{"formula": "SiC", "sg": "Cmc2₁", "xc": "hybrid DFT (HSE06)", "volume [Å³/atom]": 10.4, "experiment": "SiC (R3m): volume 10.33 Å³/atom (diffraction)"}
{"formula": "m-GaTe", "xc": "hybrid DFT (HSE06)", "volume [Å³/atom]": 33.5, "experiment": "volume 29.94 Å³/atom (diffraction)"}
{"formula": "Cs₂La₂AsS₂", "sg": "R3̄m", "xc": "optB86b-vdW", "volume [Å³/atom]": 37.6}
{"formula": "YPdAl", "sg": "Pnma", "xc": "DFT (r2SCAN)", "volume [Å³/atom]": 19.8}
{"formula": "ZnInAl₂AsSe₄", "sg": "P1", "xc": "r2SCAN+rVV10", "volume [Å³/atom]": 24.8}
{"formula": "Zr13N15", "sg": "P-1", "xc": "DFT (r2SCAN)", "volume [Å³/atom]": 12.7}
{"formula": "anatase-type ZrO₂", "xc": "r2SCAN0", "volume [Å³/atom]": 14.2, "experiment": "ZrO2 (P21/c): volume 11.74 Å³/atom (diffraction)"}
{"formula": "TaMo₅HTe₈", "sg": "P3₁", "xc": "DFT (r2SCAN)", "volume [Å³/atom]": 25.0}
{"formula": "TlAs", "sg": "F4̄3m", "xc": "r2SCAN+rVV10", "volume [Å³/atom]": 30.2}
{"formula": "Ti₃TaNi₁₂", "sg": "Im3̄m", "xc": "DFT (r2SCAN)", "volume [Å³/atom]": 11.6}
{"formula": "TiTaFe₄Al₂H", "sg": "Pmmm", "xc": "DFT (r2SCAN)", "volume [Å³/atom]": 11.3}
{"formula": "Ba2AgRuO6", "sg": "C2/m", "xc": "DFT (r2SCAN)", "volume [Å³/atom]": 14.4}
{"formula": "Cu₂CdTiO₄", "sg": "I4̄2m", "xc": "DFT (r2SCAN)", "volume [Å³/atom]": 11.7}
{"formula": "Ag₂MgSn₂Cl₈", "sg": "P1̄", "xc": "r2SCAN+rVV10", "volume [Å³/atom]": 23.8}
{"formula": "ordered Cd₀.₅Zn₀.₅Se", "sg": "P4̄m2", "xc": "r2SCAN+rVV10", "volume [Å³/atom]": 25.3}
{"formula": "NbSe", "sg": "P4̄3m", "xc": "DFT (r2SCAN)", "volume [Å³/atom]": 19.2}